First-principles data

- monoclinic Ga2I3 [P21/c], (110)-oriented surface, against: Si: HSE06, with the vacuum from r²SCAN+rVV10 ionisation energy by HSE06 6.19 eV, electron affinity by HSE06 3.18 eV
- monoclinic ordered GeSe0.5S0.5 [P21/m], (100)-oriented surface: HSE06, with the vacuum from r²SCAN+rVV10 ionisation energy by HSE06 5.05 eV, electron affinity by HSE06 at the most stable face 3.55 eV; vs expt.: GeSe0.5S0.5 (alloy, Pnma): ionisation energy = 5.6 eV (XPS)
- Ba3ZnON2 [P4/mmm], (110) surface: HSE06, with the vacuum from r²SCAN+rVV10 ionisation energy by HSE06 3.04 eV, electron affinity by HSE06 1.79 eV
- orthorhombic YBi2O2Cl5 [Cmcm], (010)-oriented surface: HSE06, with the vacuum from r²SCAN+rVV10 ionisation energy by HSE06 9.57 eV, electron affinity by HSE06 at the most stable face 6.11 eV
- trigonal Sc2O2Se [P-3m1], (01-11)-oriented surface: HSE06, with the vacuum from r²SCAN+rVV10 ionisation energy by HSE06 5.27 eV, electron affinity by HSE06 3.16 eV
- cubic ThPtGe [F-43m], (110)-oriented surface: HSE06, with the vacuum from r²SCAN+rVV10 ionisation energy by HSE06 3.78 eV, electron affinity by HSE06 2.84 eV
- Na2PdCl6 [R-3], (0001) surface: HSE06, with the vacuum from r²SCAN+rVV10 ionisation energy by HSE06 8.48 eV, electron affinity by HSE06 at the most stable face 5.84 eV
- ThTeO4 [P21/c], (100) surface: HSE06, with the vacuum from r²SCAN+rVV10 ionisation energy by HSE06 6.26 eV, electron affinity by HSE06 at the most stable face 1.42 eV